Computed values

At the PBE level, Si5Sn [R32] shows a ΔEf of 0.5 eV atom⁻¹.

According to PBE, MgZnSe₂ [P3m1] has a ΔEf of -1.0 eV atom⁻¹.

According to WC, In₄Ga₃As₇ [R3m] (ordered R3m structure with 43% unlike-atom pairs) (remark: doubtful: it includes the strain energy of another functional's geometry) has a ΔEf of -0.2 eV atom⁻¹.

At the MACE-MPA-0 (machine-learned potential) level, CoNi₂Cu₃Sn₂ [Pm] shows a ΔEf of 0.0 eV atom⁻¹.

At the PBE level, Ge₂Sn₄S₃Se₃ [P2/m] (remark: doubtful: it includes the strain energy of another functional's geometry) shows a ΔEf of -0.3 eV atom⁻¹.

According to PBE+D3(BJ), W₂Se [P4/nmm] has a ΔEf of 0.1 eV atom⁻¹.

At the PET-OMat-S (machine-learned potential) level, Cd₃NiS₄ [Amm2] shows a ΔEf of -0.5 eV atom⁻¹.

At the r2SCAN level, CrFe2Al [Fm-3m] (remark: doubtful: it includes the strain energy of another functional's geometry) shows a ΔEf of 0.1 eV atom⁻¹.

According to PET-MAD-S 1.6 (machine-learned potential), InGa₄P₂As₃ [R3m] has a ΔEf of -0.4 eV atom⁻¹.

According to AM05, ZnSiN₂ [R3m] has a ΔEf of -0.7 eV atom⁻¹.

At the LDA level, SbB3N4 [Imm2] (remark: doubtful: it includes the strain energy of another functional's geometry) shows a ΔEf of -0.3 eV atom⁻¹.

According to PBE, luzonite-type In3GaAs4 [P-43m] (remark: doubtful: it includes the strain energy of another functional's geometry) has a ΔEf of -0.2 eV atom⁻¹.

At the SevenNet-0 (machine-learned potential) level, CdZnSn₂O₆ [R3] shows a ΔEf of -1.5 eV atom⁻¹.

At the PBEsol level, K₄TiCO₆ [C2] shows a ΔEf of -2.0 eV atom⁻¹.

According to SevenNet-0 (machine-learned potential), MoCoSi [F4̄3m] has a ΔEf of -0.2 eV atom⁻¹.

At the r2SCAN level, CsCl-type PdMg [Pm-3m] shows a ΔEf of -0.7 eV atom⁻¹.

According to SevenNet-0+D3(BJ) (machine-learned potential), CdHg₄Te₅ [I4̄m2] has a ΔEf of -0.2 eV atom⁻¹.

At the r2SCAN+D3(BJ) level, W₃MoS₂Te₆ [Pm] shows a ΔEf of -0.3 eV atom⁻¹.

According to PBEsol, InAuPdSn [P3m1] has a ΔEf of -0.4 eV atom⁻¹.

At the PBE level, Ti5VSn3 [P63/mcm] shows a ΔEf of -0.3 eV atom⁻¹.

At the SevenNet-0 (machine-learned potential) level, PbSrHfSnO₆ [P4/mmm] shows a ΔEf of -2.4 eV atom⁻¹.

At the vdW-DF level, TaTiW₂ [Pmmm] shows a ΔEf of 0.0 eV atom⁻¹.

According to TPSS, Li2TaNbO6 [R-3] (remark: doubtful: it includes the strain energy of another functional's geometry) has a ΔEf of -2.6 eV atom⁻¹.

According to rSCAN, PtPdNi₂Ge₄ [Pm] (remark: doubtful: it includes the strain energy of another functional's geometry) has a ΔEf of -0.3 eV atom⁻¹.

According to PBE+U, GdY3V4O16 [C222] has a ΔEf of -3.2 eV atom⁻¹.

At the r2SCAN level, TiW₃N₂ [Imm2] shows a ΔEf of -0.5 eV atom⁻¹.

According to PBEsol, cubic KNbO₃ has a ΔEf of -2.6 eV atom⁻¹. Experimentally, KNbO3 (orthorhombic perovskite, Amm2) has a formation enthalpy of -1336 kJ/mol (powder, 298 K, oxide melt solution calorimetry with thermochemical cycle).

At the SCAN level, HfZr₂N₃ [P6̄m2] (remark: doubtful: it includes the strain energy of another functional's geometry) shows a ΔEf of -2.0 eV atom⁻¹.

According to MACE-MPA-0 (machine-learned potential), TiV [P-6m2] has a ΔEf of 0.2 eV atom⁻¹.

At the PET-OMAD-S+D3(BJ) (machine-learned potential) level, Ag₂Al₂SSe₃ [P3m1] shows a ΔEf of -0.3 eV atom⁻¹.

At the LDA level, MoPF [P6̄m2] (remark: doubtful: it includes the strain energy of another functional's geometry) shows a ΔEf of -0.7 eV atom⁻¹.

At the MACE-MPA-0 (machine-learned potential) level, Bi₂O₂S [R3m] (remark: doubtful: it includes the strain energy of another functional's geometry) shows a ΔEf of -0.8 eV atom⁻¹.